Calculations on Mg2CdZnO4 [#121] with HSE06 hybrid DFT yield a calculated E_g^dir of 3.00 eV, a calculated SOC-corrected band gap of 2.99 eV, a crystal density of 4.69 g cm⁻³ and a decomposition energy (negative if stable) of 76 meV/atom.
Calculations on CsSc4SnO2Te2 [#164] with r2SCAN meta-GGA yield a total magnetic moment per atom of 0.00 μB per atom.
With r2SCAN+rVV10, we obtain for a (320)-oriented CdZnTe2 surface [#33] an E_surf of 0.36 J m-2.
Calculations on GdHf16V(CN2)9N18 [#156] with r2SCAN meta-GGA yield an average volume per atom of 12.4 A^3/atom.
With r2SCAN meta-GGA, we obtain for a (100)-oriented Ba4SiTe2 surface [#122] an E_surf of 0.46 J m-2.
With r2SCAN+D4, we obtain for Y8C3 [#166] an average surface energy of the equilibrium crystal shape of 1.04 J m-2, a Wulff area ratio A_{hkl}/A_total for the dominant form of 50 %, a flatness of the equilibrium crystal shape of 1.28, an elongation of the equilibrium morphology of 1, a Wadell sphericity of the Wulff polyhedron of 0.91 and a formation energy E_f of 5 nm NPs of -0.089 eV atom⁻¹.
Calculations on 2H-NbSe2 with r2SCAN+rVV10 yield an average volume per atom of 22.4 A^3/atom. When it is measured, the volume is 21.44 Å³/atom (diffraction).
Calculations on Sr2MoO5 [#1] with HSE06 hybrid DFT yield a calculated bandgap of 3.50 eV.
With r2SCAN meta-GGA, we obtain for Hf11Al3B16 [#164] a surface energy of the most stable facet and termination of 1.57 J m-2, an electron work function for the energetically most favorable surface orientation and termination of 4.12 eV and a top-view Al coverage of the most stable facet of 93 %.
Calculations on Sr15HgW8O40 [#1] with r2SCAN meta-GGA yield an incompressibility of 89 GPa.
With B3LYP, we obtain for Lu2Ge2O7 [#92] a ΔH_f of -2.79 eV atom⁻¹.
With DFT (PBEsol), we obtain for a (01-11)-oriented Co3Ir2Ga4Al2 surface [#164] (NM calculation) an E_surf of 1.86 J m-2.
Calculations on Mg2Pt3O6(OH)4 [#148] with r2SCAN meta-GGA yield an average volume per atom of 14.0 A^3/atom.
With HSE06 hybrid DFT, we obtain for RbK2Tl2In2I7 [#166] a calculated E_g^dir of 2.98 eV, a calculated SOC-corrected band gap of 2.76 eV, a crystal density of 4.38 g cm⁻³ and a decomposition energy (negative if stable) of 10 meV/atom.
With HSE06 hybrid DFT, we obtain for TiP2O7 [#2] a calculated E_g^dir of 4.75 eV.
With r2SCAN meta-GGA, we obtain for the (11-23) surface of ScZr7Al6 [P-6m2] an E_surf of 1.95 J m-2.
Calculations on Mg10Ni3O16 [#59] with HSE06 hybrid DFT yield an average volume per atom of 9.8 A^3/atom.
Calculations on K12BaY13BiS25 [P1] with r2SCAN meta-GGA yield a ΔH_f of -2.14 eV atom⁻¹.
Calculations on a (101)-oriented ScNi3 surface [#26] with r2SCAN meta-GGA yield an E_surf of 2.08 J m-2.
Calculations on Cs3Pt2Cu [#167] with DFT (PBEsol) yield a ΔH_f of 0.12 eV atom⁻¹.
With the study of a defect (r2SCAN+rVV10, against HSE06's band edges, with one trapped carrier's self-interaction removed), we obtain for Li on Mg's site in Mg3ZnSe4 [Pmn21] a defect formation energy for a midgap Fermi level, minimized over the allowed atomic chemical potentials of 0.13 eV.
With r2SCAN meta-GGA, we obtain for V6O11F [#38] a shear elastic modulus of 106 GPa and a modulus of elasticity in tension of 272 GPa.
With r2SCAN meta-GGA, we obtain for CeScSb2 [#166] (remark: the magnetic order is undecided) a total magnetic moment per atom of 0.00 μB per atom.
Calculations on Mg2CdS3 [#164] with r2SCAN meta-GGA yield a ΔH_f of -1.35 eV atom⁻¹.
Calculations on a (111)-oriented MgRhSn2 surface [#63] with r2SCAN meta-GGA yield a CO adsorption energy (r2SCAN) of -1.08 eV.
With r2SCAN+rVV10, we obtain for In2Se3 [#70] a hydrogenic donor binding energy of 13.9 meV, a donor Bohr radius of 13.6 Å and a total (electronic + ionic) dielectric constant ε_0 for screening of a point charge of 34.4.
With r2SCAN+U+rVV10, we obtain for Cu3B2O6 [#2] a shear elastic modulus of 43 GPa and a modulus of elasticity in tension of 114 GPa.
With r2SCAN meta-GGA, we obtain for a (0001)-oriented Hf16AgC12S8 surface [#164] a WF of 5.11 eV.
With r2SCAN+U, we obtain for andradite (Ca3Fe2Si3O12) a maximum local moment m_max of 4.07 Bohr magnetons, a saturation magnetic polarisation J_s of 0.00 T and a ferromagnetic stabilization energy relative to the lowest competing magnetic order of -7 meV per magnetic atom.
Calculations on a (010)-oriented Hf2Si2AsTe surface [#53] (slab: large) with RPBE yield a hydrogen adsorption energy calculated with the RPBE functional of -0.12 eV, a RPBE adsorption energy of OH of 0.39 eV and an E_ads(H) − E_ads(OH) (RPBE) of -0.51 eV.
Calculations on the (110) surface of Ni6GeB2 [Immm] (no spin) with r2SCAN meta-GGA yield an E_surf of 1.90 J m-2.
With r2SCAN+rVV10, against HSE06's band edges, we obtain for hydrogen in an interstitial position in W2MoCl6 [#64] a defect donor level below the conduction band edge of 1.74 eV, an acceptor ionization energy of 2.09 eV, an ionization energy of the deepest defect level, measured from the nearer band edge of 1.74 eV and a formation energy of interstitial H⁺ with the Fermi level at the valence band maximum of 0.26 eV.